PET-OMat-S (machine-learned potential) run on V6GeSi (Pm-3) finished: cell volume per atom = 13 Å³/atom
vdW-DF-cx run on α-SnO finished: cell volume per atom = 18 Å³/atom; vs observed: volume 17.48 Å³/atom (diffraction)
CHGNet 0.3.0 (machine-learned potential) run on tetragonal BaSrHf₂O₆ (P4/mmm) finished: cell volume per atom = 15 Å³/atom
RPBE run on hexagonal IrCuAl₆ (P6̄m2), at 3 GPa finished: cell volume per atom = 16 Å³/atom
PET-MAD-S 1.6 (machine-learned potential) run on orthorhombic Ta₂NbWAl₁₂ (Pmmm) finished: cell volume per atom = 15 Å³/atom
DFT (PBEsol) run on CdHgTe2 (Cm) finished: cell volume per atom = 34 Å³/atom
MACE-MPA-0 (machine-learned potential) run on monoclinic RhCu₃Al₈ (C2) finished: cell volume per atom = 15 Å³/atom
PET-OMAD-S (machine-learned potential) run on monoclinic ZrSi₅Ge₆ (C2) finished: cell volume per atom = 22 Å³/atom
r2SCAN meta-GGA run on orthorhombic Ca₃SiSe (Imma) finished: cell volume per atom = 31 Å³/atom
DFT (PBEsol) run on In4GaP3Sb2 (R3m), +0.75% biaxial strain in the (0001) plane finished: cell volume per atom = 28 Å³/atom
r2SCAN meta-GGA run on MAX-phase Ti₂CGe finished: cell volume per atom = 13 Å³/atom
PET-MAD-S 1.6 (machine-learned potential) run on L12 YIn₃ finished: cell volume per atom = 25 Å³/atom; vs observed: volume 24.33 Å³/atom (diffraction)
DFT (PBE) run on alpha-quartz SiO₂ (P3₂21) finished: cell volume per atom = 13 Å³/atom; vs observed: volume 12.55 Å³/atom (diffraction)
DFT (PBEsol) run on tetragonal Mn₂AuSi (P4/mmm) finished: cell volume per atom = 13 Å³/atom
PET-MAD-S 1.6+D3(BJ) (machine-learned potential) run on monoclinic Ag₂In₂SeTe₃ (C2), +1.2% (001) biaxial strain finished: cell volume per atom = 32 Å³/atom
SevenNet-0 (machine-learned potential) run on rhombohedral LiBiO₃ (R3̄c) finished: cell volume per atom = 13 Å³/atom